Computed values

Mo₃Pb (space group Pm3̄n, No. 223)
functional: PET-OMat-S (machine-learned potential)
remark: without LO-TO splitting
top zone-centre optical mode: 208 cm-1

Sr3Sc4O9 (space group R-3)
functional: PBEsol
enthalpy of formation: -3.34 eV per atom

SrPbCu2Sb2 (space group P-3m1)
functional: r2SCAN
enthalpy of formation: -0.39 eV per atom

MoOBr₂I₂ (space group C2/m, No. 12), (001) biaxial strain, ε = -0.75%
functional: LDA
frequency of the lowest Γ-point optical mode (negative values denote imaginary frequencies): 58.36 cm-1

CuAuCdSiTe₄ (space group I4̄, No. 82)
functional: PBEsol
bulk modulus B: 55 GPa

CaAu₂Si (space group R3̄m, No. 166)
functional: PBEsol
remark: without LO-TO splitting
top zone-centre optical mode: 259 cm-1

FeCo2Ga (space group Fm-3m), +2.4% biaxial strain in the (001) plane
functional: optB86b-vdW
net magnetization: 1.25 Bohr magnetons per atom
experiment: unstrained FeCo2Ga (Fm-3m): saturation moment per atom = 1.292 μB

CaNiGeSi₂ (space group I4mm, No. 107)
functional: PET-OMat-S (machine-learned potential)
volume: 17.0 Å³ per atom

ZrSn₂S₅Se (space group P3m1, No. 156)
functional: sX-LDA
calculated energy band gap: 1.13 eV

WNi₂ (space group Immm, No. 71)
functional: r2SCAN
remark: without LO-TO splitting
top zone-centre optical mode: 266 cm-1

Hf₃VC₄ (space group Pm3̄m, No. 221)
functional: HSE06
bulk modulus B: 257 GPa

PbSiTeO6 (space group P312)
functional: LDA
directional harmonic mean hole mass ⟨1/mh*⟩⁻¹: 0.648 m₀

CaAl₂O₄ (space group P2₁/m, No. 11), uniaxial strain ε = +1.2% along [100]
functional: r2SCAN
volume: 10.4 Å³ per atom
experiment: unstrained CaAl2O4 (P21/c): volume = 12.76 Å³/atom (diffraction)

Ca₂VI₆ (space group P3̄1m, No. 162)
functional: HSE06+D3
volume: 39.3 Å³ per atom

La₂Cr₂O₃Se₂ (space group I4/mmm, No. 139), cell parameters taken from La₂Cr₂O₃S₂
functional: PET-OMat-S (machine-learned potential)
frequency of the lowest Γ-point optical mode (negative values denote imaginary frequencies): 67.57 cm-1

CIN (space group R3m), at 3 GPa
functional: rVV10
volume: 21.0 Å³ per atom

Ga₃AlPAs₃ (space group Pmm2, No. 25)
functional: PBEsol
enthalpy of formation: -0.37 eV per atom

SnHgSe₂ (space group Pmmn, No. 59)
functional: LDA
remark: doubtful: it includes the strain energy of another functional's geometry
enthalpy of formation: -0.19 eV per atom

CsNaCdSe₂ (space group I4̄m2, No. 119)
functional: PBEsol
remark: doubtful
εs: 11.8

orthorhombic Cu₂GeSe₃ (space group Imm2, No. 44), (010) biaxial strain, ε = +0.5%
functional: r2SCAN
remark: without LO-TO splitting
top zone-centre optical mode: 269 cm-1

Ba₃Ti₂O₇ (space group Fmm2, No. 42), uniaxial strain ε = -0.75% along [010]
functional: PBEsol
remark: without LO-TO splitting
top zone-centre optical mode: 624 cm-1

Sr₂Mn₂OTe₂F₂ (space group I4/mmm, No. 139)
functional: PBEsol
volume: 19.2 Å³ per atom

MgZnGeO₄ (space group Cmc2₁, No. 36)
functional: rigid-ion Morse (force field)
remark: doubtful: the cell and its end members may not have kept one structure
alloy formation enthalpy from the Cmc21 parent compounds Mg₂GeO₄ and Zn₂GeO₄: 9.156 meV per atom

In₄NP₃ (space group R3m, No. 160)
functional: PBEsol
volume: 22.8 Å³ per atom

PbCdSe₂ (space group P3m1, No. 156)
functional: HISS
calculated smallest direct gap: 2.015 eV

Sr2Ca2AsS2Cl (space group Imm2)
functional: r2SCANh
calculated smallest direct gap: 2.002 eV

Sr3BaO4 (space group Pm-3m)
functional: HSE06
calculated energy band gap: 3.92 eV

gamma-FeSi₂
functional: r2SCAN
N(E) within ~0.2 eV of EF: 0.842 states/eV per atom
⟨vF⟩: 4.283 10⁵ m/s

Ga₅NP₄ (space group Imm2, No. 44)
functional: PBEsol
remark: doubtful: the gap is so narrow that the bands may be inverted
directional harmonic mean hole mass ⟨1/mh*⟩⁻¹: 0.335 m₀

Pt₃SO₅ (space group R3, No. 146)
functional: rVV10
enthalpy of formation: -0.56 eV per atom

NbWMo₂ (space group P4/mmm, No. 123)
functional: HSE06
N(E) within ~0.2 eV of EF: 0.373 states/eV per atom
⟨vF⟩: 7.936 10⁵ m/s
modulus of rigidity (Hill average): 122.4 GPa
VRH Young's modulus: 319.4 GPa
elastic constant C11: 427.4 GPa
elastic constant C12: 235.1 GPa

Na₈SF₆ (space group R3̄, No. 148)
functional: r2SCAN+D4
CBM effective mass: 0.50 m₀